First-principles data

DFT (LDA) run on PtPu (Cmcm) finished: magnetic moment = 2.65 μB per atom [observed: saturation moment per atom 0.11 μB (magnetisation)]
HSE06+D3(BJ) run on PtSnVSe6 (Cm), isolated sheet, 1 layer finished: magnetic moment = 0.11 μB per atom
DFT-PBEsol run on L12 PtFe3(311) surface, 6.6 Å film finished: magnetic moment = 2.20 μB per atom
DFT-PBEsol run on HfFe2PbO6(010) surface (Pmn21), 11.1 Å film (remark: not the ground state) finished: magnetic moment = 0.74 μB per atom
DFT-HSE06 run on FePt2Ni (I-4m2), (100) surface, 5.6 Å film finished: magnetic moment = 1.27 μB per atom
DFT-PBEsol run on neodymium phosphide (NdP) (Fm-3m), (001) slab, 8.7 Å film finished: magnetic moment = 1.50 μB per atom
DFT-r2SCAN run on RbGeVCl6 (P312) finished: magnetic moment = 0.22 μB per atom
SOGGA run on zircon-type ytterbium orthovanadate (remark: 4f moments left out) finished: magnetic moment = 0.00 μB per atom